Calculated properties

| crystal | space group | case | functional | remark | result | observed |
|---|---|---|---|---|---|---|
| pyrite-type MgTe2 | - | - | r2SCAN's bands with HSE06's correction to the gap (with spin-orbit coupling) | - | computed band gap with spin-orbit coupling 1.75 eV | - |
| Tl3SCl | C2/m, no. 12 | - | derived from HSE06 and from r2SCAN's bands fitted to HSE06's (with spin-orbit coupling) | - | computed band gap with spin-orbit coupling 0.62 eV | - |
| Pb3MgNb2O9 | P-3m1, no. 164 | gap: HSE06, wavelength: 589, thickness: 500 | HSE06, changed by as much as spin-orbit coupling changes PBE's | - | computed band gap with spin-orbit coupling 3.33 eV | Pb3MgNb2O9 (alloy, Pm-3m): band gap = 3.41 eV (spectroscopic ellipsometry) |
| CdBeGeSe4 | I-4, no. 82 | temperature: 300, carriers: holes, doping: 19 | r2SCAN's bands with HSE06's correction to the gap (with spin-orbit coupling) | - | computed band gap with spin-orbit coupling 2.66 eV | - |
| ZnBe3Se4 | I-42m | temperature: 300, bands: hse06, carriers: holes, doping: 19 | derived from HSE06 and from r2SCAN's bands fitted to HSE06's (with spin-orbit coupling) | - | computed band gap with spin-orbit coupling 3.39 eV | - |
| Mg2PoI2 | R-3m, no. 166 | temperature: 300, bands: hse06, carriers: holes, doping: 19 | derived from HSE06+D3 and from r2SCAN's bands fitted to HSE06's (with spin-orbit coupling) | - | computed band gap with spin-orbit coupling 0.88 eV | - |
| Zn2GeS4 | I-4, no. 82 | temperature: 300, carriers: holes, doping: 19 | derived from HSE06 and from r2SCAN's bands with HSE06's correction to the gap (with spin-orbit coupling) | - | computed band gap with spin-orbit coupling 3.08 eV | - |
| AgI | Fm-3m, no. 225 | temperature: 300, carriers: holes, doping: 19 | r2SCAN's bands with HSE06's correction to the gap (with spin-orbit coupling) | - | computed band gap with spin-orbit coupling 1.50 eV | AgI (phase not stated): band gap = 2.8 eV (direct) |
| Ba4TiSn3O12 | Im-3m | - | HSE | - | computed band gap with spin-orbit coupling 4.13 eV; density 6.97 g/cm³; energy above competing phases 3 meV/atom | - |
| NaZnPS4 | I-4, no. 82 | - | r2SCAN's bands with HSE06's correction to the gap (with spin-orbit coupling) | - | computed band gap with spin-orbit coupling 4.28 eV | - |
| NiGe2Se4 | P2/m, no. 10 | gap: HSE06, wavelength: 1550, thickness: 500 | HSE06, changed by as much as spin-orbit coupling changes PBE's | - | computed band gap with spin-orbit coupling 1.28 eV | - |
| Cs2TlAsO3 | R3m, no. 160 | temperature: 300, carriers: holes, doping: 19 | derived from HSE06 and from r2SCAN's bands with HSE06's correction to the gap (with spin-orbit coupling) | - | computed band gap with spin-orbit coupling 2.18 eV | - |
| Ba7HfSn6O21 | R-3, no. 148 | - | HSE | - | computed band gap with spin-orbit coupling 3.41 eV; density 7.38 g/cm³; energy above competing phases -1 meV/atom | - |
| InTe | P63/mmc, no. 194 | gap: HSE06, wavelength: 589, thickness: 500 | HSE06 (with r2SCAN's spin-orbit coupling added) | - | computed band gap with spin-orbit coupling 0.83 eV; computed excess of the least direct gap over the band gap with spin-orbit coupling 0.00 eV | InTe (P63/mmc): band gap = 1.8 eV (film, 2 layers, scanning tunnelling spectroscopy) |
| MgBeGeSe4 | I-4, no. 82 | temperature: 300, carriers: holes, doping: 19 | r2SCAN's bands with HSE06's correction to the gap (with spin-orbit coupling) | - | computed band gap with spin-orbit coupling 2.55 eV | - |
| BeO | F-43m, no. 216 | temperature: 300, bands: hse06, carriers: holes, doping: 19 | derived from HSE06 and from r2SCAN's bands fitted to HSE06's (with spin-orbit coupling) | - | computed band gap with spin-orbit coupling 8.67 eV | BeO (wurtzite, P63mc): band gap = 10.6 eV |
| HoSI | Pmmn, no. 59 | - | r2SCAN's bands with HSE06's correction to the gap (with spin-orbit coupling) | 4f levels left out | computed band gap with spin-orbit coupling 3.16 eV | - |
| NaLuSe2 | R-3m, no. 166 | - | derived from HSE06 and from r2SCAN's bands fitted to HSE06's (with spin-orbit coupling) | - | computed band gap with spin-orbit coupling 2.54 eV | - |
| SrAlSiH | P3m1, no. 156 | - | derived from HSE06 and from r2SCAN's bands fitted to HSE06's (with spin-orbit coupling) | - | computed band gap with spin-orbit coupling 1.12 eV | optical gap = 0.63 eV (at an unstated temperature, by optical absorption) |
| half-Heusler ScAuSn | F-43m | temperature: 300, carriers: electrons, doping: 19 | r²SCAN | - | computed band gap with spin-orbit coupling 0.10 eV | - |
| MgIBr | R3m, no. 160 | - | derived from HSE06 and from r2SCAN's bands with HSE06's correction to the gap (with spin-orbit coupling) | - | computed band gap with spin-orbit coupling 3.88 eV | - |
| Ca7Mg5Te4O24 | P1 | - | HSE | - | computed band gap with spin-orbit coupling 5.12 eV | - |
| InTiTaO6 | P42nm, no. 102 | temperature: 300, bands: hse06, carriers: holes, doping: 19 | derived from HSE06 and from r2SCAN's bands fitted to HSE06's (with spin-orbit coupling) | - | computed band gap with spin-orbit coupling 3.90 eV | - |
| Sc2GeI2 | R-3m, no. 166 | - | derived from HSE06 and from r2SCAN's bands fitted to HSE06's (with spin-orbit coupling) | - | computed band gap with spin-orbit coupling 0.26 eV | - |